Computed values

compound & space group & system & theory & remark & result & experimental value \\
\hline
Hg3(BO3)(PO4) & Pna21 & - & DFT (r2SCAN) & - & computed electronic band gap 1.39 eV & - \\
intermetallic Y₃Ag₄Al₄ & #71 & - & DFT (r2SCAN) & - & volume 20.8 Å³/atom & - \\
ferroelectric LiNbO3 & R3c & - & DFT (r2SCAN) & - & ΔHf -2.81 eV/atom & formation enthalpy -1338 kJ/mol, or -2.774 eV/atom \\
Ag16RhSn7Se16S8 & Pm & - & r2SCAN+rVV10 & - & volume 25.3 Å³/atom & - \\
Sc₂Ge₃ (scandium germanide) & #71 & (011) facet & RPBE & - & RPBE molecular adsorption energy of NH₃ -0.67 eV & - \\
Pb2CrO5 & C2/m & - & DD-RSH-CAM with spin-orbit coupling & - & computed energy by which the lowest direct gap exceeds the band gap with the DD-RSH-CAM functional 0.35 eV & - \\
pyrophanite (MnTiO₃) & - & - & r2SCAN+U & without LO-TO splitting & highest optical phonon frequency at Γ 676 1/cm & highest zone-centre phonon 684 cm⁻¹ (ilmenite, ceramic, 300 K, Raman spectroscopy) \\
Gd₃Y₁₃O₂₄ (gadolinium yttrium oxide) & #1 & interstitial K atom & DFT (r2SCAN) & - & binding energy (BE) of one additional K atom -4.04 eV; insertion voltage V_ins (one K atom added) -4.04 V; relaxation volume of one K interstitial 16.2 Å³; change in total magnetic moment of the cell on adding one K atom -1 Bohr magnetons & - \\
La₂C₂S & #15 & - & DFT (r2SCAN) & - & volume 20.8 Å³/atom & - \\
SrNi4Zn8 & I4/mmm & - & DFT (r2SCAN) & - & magnetic moment 0.00 μ_B/atom & - \\
intermetallic CaPdBi₂ & #129 & - & DFT (r2SCAN) & - & density 8.92 g/cm³; decomposition energy ΔEd (compound minus competing phases) 26 meV/atom; E_coh 3.29 eV/atom; density of states at the Fermi level 0.47 per eV per atom & - \\
Rb₂AgAu₃I₈ (rubidium silver gold iodide) & #15 & - & r2SCAN+rVV10 & - & ΔHf -0.59 eV/atom & - \\
ZrSnTe₄ (zirconium tin telluride) & #36 & (010) facet & r2SCAN+rVV10 & - & surface energy γ 0.18 J/m^2 & - \\
Na₂ZrO₃ (sodium zirconium oxide) & #15 & - & DFT (r2SCAN) & - & ΔHf -2.76 eV/atom & - \\
Hg₈Cd₃TiTe₁₂ (mercury cadmium titanium telluride) & #1 & - & r2SCAN+rVV10 & - & computed electronic band gap 0.00 eV & - \\
chalcopyrite AgInSe₂ & - & (110) facet & DFT (r2SCAN) & - & surface energy γ 0.35 J/m^2 & - \\